PbO, sheet, +2% uniaxial strain along a shortest lattice vector, other dimensions held by DFT (PBEsol) (remark: without LO-TO splitting) -> highest phonon wavenumber at q = 0 (without LO–TO splitting) 516 cm-1
rock-salt RbCl in Fm-3m, biaxial ε∥ = -1.5%, (001) plane by DFT (PBEsol) (remark: without LO-TO splitting) -> highest phonon wavenumber at q = 0 (without LO–TO splitting) 128 cm-1; vs expt.: RbCl (Fm-3m): highest zone-centre phonon 118 cm⁻¹ (film, far-infrared transmission)
CuPt-ordered In2PAs in R3m, +1.5% biaxial strain in the (0001) plane by DFT (PBE) (remark: without LO-TO splitting) -> highest phonon wavenumber at q = 0 (without LO–TO splitting) 287 cm-1
WAs2 in P63/mmc by DFT (PBEsol) (remark: without LO-TO splitting) -> highest phonon wavenumber at q = 0 (without LO–TO splitting) 336 cm-1
ZrTiN2 in P-6m2, -1.5% biaxial strain in the (0001) plane by DFT (PBEsol) (remark: without LO-TO splitting) -> highest phonon wavenumber at q = 0 (without LO–TO splitting) 685 cm-1
K2TaSbO6 in Fm-3m by DFT (PBE) (remark: without LO-TO splitting) -> highest phonon wavenumber at q = 0 (without LO–TO splitting) 839 cm-1
In3Na5O4 in C2/m by SevenNet-0 (machine-learned potential) (remark: without LO-TO splitting) -> highest phonon wavenumber at q = 0 (without LO–TO splitting) 385 cm-1
GaSb, +3% [111] uniaxial strain by DFT (PBEsol) (remark: without LO-TO splitting) -> highest phonon wavenumber at q = 0 (without LO–TO splitting) 216 cm-1; vs expt.: unstrained GaSb (zinc blende, F-43m): highest zone-centre phonon 225.6 cm⁻¹ (Raman scattering)
ordered Sn0.5Si0.5C in P-4m2, biaxial ε∥ = -1.5%, (110) plane by DFT (PBEsol) (remark: without LO-TO splitting) -> highest phonon wavenumber at q = 0 (without LO–TO splitting) 719 cm-1
wurtzite InAs in P63mc by PBE+D3(BJ) (remark: without LO-TO splitting) -> highest phonon wavenumber at q = 0 (without LO–TO splitting) 211 cm-1; vs expt.: InAs (P63mc): highest zone-centre phonon 217.2 cm⁻¹ (nanostructure, 78 K, Raman scattering)
cubic LaAlO3 in Pm-3m, +3% uniaxial strain along [111] by DFT (PBEsol) (remark: without LO-TO splitting) -> highest phonon wavenumber at q = 0 (without LO–TO splitting) 671 cm-1
YCl3, two-dimensional structure, +1.5% equibiaxial in-plane strain by DFT (PBEsol) (remark: without LO-TO splitting) -> highest phonon wavenumber at q = 0 (without LO–TO splitting) 305 cm-1
AgCd in Pm-3m by r2SCAN meta-GGA (remark: without LO-TO splitting) -> highest phonon wavenumber at q = 0 (without LO–TO splitting) 130 cm-1
SnPbO2 in P4mm by DFT-LDA (remark: without LO-TO splitting) -> highest phonon wavenumber at q = 0 (without LO–TO splitting) 449 cm-1
coloradoite (HgTe), +0.8% [110] uniaxial strain by MACE-MPA-0 (machine-learned potential) (remark: without LO-TO splitting) -> highest phonon wavenumber at q = 0 (without LO–TO splitting) 96 cm-1; vs expt.: HgTe (zinc blende, F-43m): highest zone-centre phonon 116 cm⁻¹ (film, 1.5 K, resonant Raman scattering)
cubic ZrN by rev-vdW-DF2 (remark: without LO-TO splitting) -> highest phonon wavenumber at q = 0 (without LO–TO splitting) 493 cm-1